DFT results

## AlGaNiO₄ [Imma]
r²SCAN results
volume: 9.6 Å³/atom

## orthorhombic PdSe₂
HSE results
computed band gap: 0.56 eV
lab value: band gap 0.4 eV (powder, resistivity)

## Al₂Ba₃N₄ [Pnna]
HSE results
computed band gap: 2.63 eV

## NiO₃Y [Pnma]
r²SCAN results
net magnetic moment: 0.20 μB/atom

## BaPdGa6 [P4/mmm]
r²SCAN results
density: 6.80 g/cm³
energy above competing phases: -6 meV/atom
cohesive energy: 3.40 eV/atom
states at Fermi level: 0.29 per eV per atom

## B20 AlPd
r²SCAN results
formation energy: -0.93 eV/atom
lab value: AlPd (phase not stated): formation enthalpy -180 kJ/mol

## Br₃Cr [P6₃/mcm], temperature: 300, mass of: Cr, mass: 96.0
Boltzmann equation in r2SCAN+U+rVV10, with Cr's mass set to 96 results
remark: without scattering by spins
lattice thermal conductivity along b at 300 K by the Boltzmann equation in r2SCAN+U, with one element's mass changed: 0.74 W/(m K)
lattice thermal conductivity along c at 300 K by the Boltzmann equation in r2SCAN+U, with one element's mass changed: 15.06 W/(m K)

## Al₄O₈Ti [C2/m]
r2SCAN+rVV10 results
net magnetic moment: 0.00 μB/atom

## Hf4AlP [P4/mcc], (112) surface
r²SCAN results
work function: 3.69 eV

## CrN₂ [P6₃/mmc]
DD-r2SCANH results
excess of the least direct gap over the band gap by DD-r2SCANH: 0.00 eV

## FeB-type HfB [Pnma]
r²SCAN results
volume: 12.9 Å³/atom

## Cu3SbSe3 [Pnma]
HSE06+D3 results
net magnetic moment: 0.00 μB/atom

## CuGa₃P₂Se₂ [P-4m2], temperature: 600, carriers: holes, doping: 19
r2SCAN's bands with HSE06's correction to the gap (without spin-orbit coupling) results
computed band gap of the bands used: 1.57 eV

## AcNi₂Si₂ [C2/c]
r²SCAN results
root-mean-square Fermi velocity: 4.00 10⁵ m/s
ratio of the middle to the lowest plasma frequency: 1.46

## MnTa₂V₃ [R-3m]
r2SCAN+rVV10 results
volume: 14.3 Å³/atom

## Cs₂Re₂S₅ [R-3c]
r2SCAN+rVV10 results
density: 5.14 g/cm³
energy above competing phases: 16 meV/atom
cohesive energy: 4.61 eV/atom

## tetragonal LaVO4 [I41/amd]
strained cells' stresses (r2SCAN) results
longitudinal modulus, as AMSET was given it: 162 GPa

## Ba₂C₂Rh [P-3m1]
r²SCAN results
shear modulus: 14 GPa
Young's modulus: 39 GPa

## Ti3Sn2O10 [Cmm2], (110) surface
r²SCAN results
surface energy: 1.11 J/m2

## Bi₃Ni₂(0001) surface [P6₃/mmc], treated as non-magnetic
r²SCAN results
surface energy: 0.25 J/m2

## rutile O₂Ti [P4₂/mnm], temperature: 300, grain: 20
Boltzmann equation in r2SCAN results
mean width of the phonons, as a share of their frequency, at 300 K by the Boltzmann equation in r2SCAN: 20.91 %

## Mg₂S₃Zn [Cc]
ensemble Monte Carlo (on r2SCAN's valleys corrected by HSE06) results
fall of the electrons' velocity between the field of its maximum and twice that field: 22 %
maximum drift velocity of electrons: 1.73 10⁷ cm/s
field at which electrons reach 90% of their maximum velocity: 98 kV/cm
electron mobility along the field by Monte Carlo: 320 cm²/(V s)
field at the electrons' peak velocity: 140 kV/cm
mean energy of electrons at 100 kV/cm: 0.129 eV

## BMoTi [Cmcm]
r²SCAN results
net magnetic moment: 0.00 μB/atom

## HgGeSe [P21/m]
r2SCAN+rVV10 results
density: 8.02 g/cm³
energy above competing phases: 70 meV/atom
cohesive energy: 2.60 eV/atom
states at Fermi level: 0.09 per eV per atom